Computed values

Within r2SCAN+rVV10, tetragonal Na3VSe4 (P-421c) is found to have a formation energy per atom of -1.08 eV per atom.

Within r2SCAN meta-GGA, NiAs-type PtSn (P63/mmc) (spin-paired calculation) is found to have an average volume per atom of 20.3 Å3/atom. As measured, PtSn (P63/mmc) has a volume of 19.78 Å³/atom (diffraction).

rhombohedral Ba6MnNb4O18 (R-3m) (element: O) was studied in r2SCAN meta-GGA, where its surface oxygen vacancy formation energy equals 2.26 eV.

hexagonal Zn3Ga4N6 (P63mc) was studied in r2SCAN meta-GGA, where its bulk modulus K equals 175 GPa.

Within r2SCAN meta-GGA, Sc2Ti6N7 (P4332) is found to have a formation energy per atom of -1.92 eV per atom.

monoclinic Li3SbO4 (P2/c) was studied in r2SCAN meta-GGA, where its shear modulus μ equals 64 GPa and its modulus of elasticity in tension equals 158 GPa.

The (331) surface of LaZr2N4 (Fd-3m) was studied in r2SCAN meta-GGA, where its surface energy equals 1.05 J/m².

trigonal BaHf6N8 (P-31m) was studied in r2SCAN meta-GGA, where its magnetization M equals 0.00 μB per atom.

rhombohedral SbAsI6 (R3) was studied in r2SCAN+rVV10, where its magnetization M equals 0.00 μB per atom.

orthorhombic Ti2AlGe3 (Amm2) was studied in r2SCAN meta-GGA, where its shear modulus μ equals 88 GPa and its modulus of elasticity in tension equals 213 GPa.

Within r2SCAN meta-GGA, Ti3W (P21/m) is found to have a ρ_calc of 8.09 g/cm³, a decomposition energy (negative if stable) of 69 meV/atom, an energy of cohesion of 5.46 eV per atom and a density of states at the Fermi energy of 1.42 per eV per atom.

K6FeSb5S12 (C2) was studied in r2SCAN+rVV10, where its computed band gap E_g equals 1.13 eV.